First-principles data

With PBE, we obtain for a neutral hafnium antisite on the tantalum site (site 1 of 2) in HfTa$_{3}$C$_{4}$ (R$\bar{3}$m) (32-atom cell) a DOS within ~0.4 eV of E$_{F}$ of 0.283 states/eV per atom.
With PBEsol, we obtain for a sheet of NbSTe (R3m) (3 layers) (remark: doubtful) a work function of 4.95 eV.
Calculations on a neutral missing platinum atom in PtPdTe$_{4}$ (P2$_{1}$/c) (24-atom cell) with PBEsol yield an average outward breathing displacement of the defect's nearest neighbours of -0.063 Å and a max. displacement of host atoms of 0.095 Å.
Calculations on Ca$_{4}$SiI$_{2}$Br$_{2}$ (P$\bar{4}$2m) with rSCAN yield a calculated band gap of 0.57 eV.
With LDA (VWN), we obtain for MnAu$_{2}$Al(110) surface (Fm$\bar{3}$m) (9.0 Å film) a DOS within ~0.2 eV of E$_{F}$ of 0.496 states/eV per atom, a spin polarisation in the vicinity of the Fermi level of -29.16 % and a maximum local spin moment of 4.021 μ_B.
With PBEsol, we obtain for Hg$_{5}$STe$_{4}$ (Imm2) a ΔE$_{f}$ of -0.14 eV per atom.
With r2SCAN, we obtain for the (100) surface of PtCu2 (I4/mmm) (6.9 Å film) a mean nearest-neighbour distance of 2.477 Å, a z$_{max}$ − z$_{min}$ of the slab's atomic positions of 5.508 Å and a minimum distance between any two atoms of 2.386 Å.
Calculations on LiRuZn2 (Fm-3m) with PBE yield a DOS within ~0.4 eV of E$_{F}$ of 0.529 states/eV per atom.
As measured, bulk Ru (hexagonal, P63/mmc) has a band gap of 0 eV (a metal, no gap). With PBE, we obtain for the (10-10) surface of hcp Ru (P63/mmc) (14.1 Å film) a calculated band gap of 0.00 eV.
Calculations on Bi substituting for Si (site 1 of 2) in GeSi5N8 (I-4) (1 in 10) with PBE yield a net magnetic moment of the simulation cell (spin only) of 0.965 μ_B and a maximum local spin moment of 0.134 μ_B.
Calculations on a substitutional gallium impurity at the boron site in zinc-blende BSb (1 in 27) with PBEsol yield a substitution energy E$_{sub}$ of 0.29 eV.
With PBE, we obtain for marcasite-type OsP$_{2}$(010) surface (Pnnm) (11.8 Å film) (remark: doubtful: it includes the strain energy of another functional's geometry) a surface energy of 1.88 J/m2.
Calculations on ThCr2Si2-type BaRu$_{2}$As$_{2}$(101) surface (I4/mmm) (3.9 Å film) with LDA yield an ionisation energy of 4.52 eV.
Calculations on rock-salt MgS(001) surface (5.2 Å film) with PBEsol yield a calculated band gap of 3.26 eV.
Calculations on Lu(0001) surface (P6$_{3}$/mmc) (5.5 Å film) with PBEsol yield a DOS within ~0.2 eV of E$_{F}$ of 2.770 states/eV per atom.
With HSE06, we obtain for an ultrathin sheet of AgInI$_{4}$ (P2/m) (1 layer) an electron affinity χ of 4.65 eV.
With r²SCAN+rVV10, we obtain for Re$_{3}$Co (P6$_{3}$/mmc) a ΔE$_{f}$ of -0.01 eV per atom.
With PBE+D3(BJ), we obtain for 2H-WSSe (P63mc) a V/N of 18.6 Å^3/atom.
Calculations on an ultrathin sheet of BN (P$\bar{6}$m2) (4 layers) with rev-vdW-DF2 yield a directionally averaged hole effective mass (harmonic mean) of 0.929 m_0.
With revTPSS, we obtain for a neutral missing sulfur atom (site 2 of 2) in Cd$_{5}$S$_{2}$SeTe$_{2}$ (Cm) (30-atom cell) a calculated largest spacing between adjacent energy levels near the Fermi level of 0.672 eV and a calculated energy gap between occupied and unoccupied states of 0.672 eV.
With PBE0@PBE, we obtain for an ultrathin sheet of gamma-InSe (3 layers) an ionisation energy of 6.11 eV.
Calculations on Ga2Al4AsP2Sb3 (Pm) with HSE06 yield a calculated band gap of 1.14 eV.
Calculations on a neutral aluminum antisite on the arsenic site in Al$_{5}$P$_{4}$As (I$\bar{4}$) (40-atom cell) with PBEsol yield a net magnetic moment of the simulation cell (spin only) of 2 μ_B and a maximum local spin moment of 0.196 μ_B.
Calculations on SbAsNb2O8 (Pm) with MACE-MPA-0+D3(BJ) (machine-learned potential) yield a frequency of the highest optical mode at Γ in the computed cell of 850.4 1/cm.
With PBEsol, we obtain for Cu$_{2}$CdTiS$_{4}$(100) surface (I$\bar{4}$2m) (5.4 Å film) a surface energy of 0.73 J/m2.
Calculations on a neutral oxygen interstitial in In$_{4}$NPAs$_{2}$ (P1) (32-atom cell, from the pure elements) with PBEsol (remark: doubtful: it includes the strain energy of another functional's geometry) yield a defect formation enthalpy ΔH$_{f}$ of -1.91 eV.
With LDA, we obtain for Si$_{5}$C$_{2}$Ge$_{3}$(100) surface (Imm2) (3.5 Å film) (remark: doubtful: it includes the strain energy of another functional's geometry) a surface energy of 1.04 J/m2.
Calculations on HfNb$_{3}$S$_{8}$ (P$\bar{3}$m1) with optB88-vdW yield a DOS within ~0.4 eV of E$_{F}$ of 0.464 states/eV per atom.
In the lab, GaTe0.5Se0.5 (alloy, monoclinic, C2/m) shows a band gap of 1.8 eV (nanostructure, photoluminescence). With HSE06, we obtain for an ultrathin sheet of Ga$_{2}$TeSe (P$\bar{3}$m1) (1 layer) a calculated minimum direct energy gap of 2.062 eV.
Calculations on the (10$\bar{1}$1) face of akimotoite (MgSiO$_{3}$) (R$\bar{3}$) (8.0 Å film) with PBE0@PBE yield an electron affinity χ of 1.68 eV.
With PET-OMAD-S (machine-learned potential), we obtain for the (110) surface of gamma-CuBr (F-43m) (4.0 Å film) a surface energy of 0.12 J/m2.
With PBEsol, we obtain for θ-TaN(11$\bar{2}$0) surface (P$\bar{6}$m2) (10.2 Å film) a DOS within ~0.2 eV of E$_{F}$ of 0.430 states/eV per atom.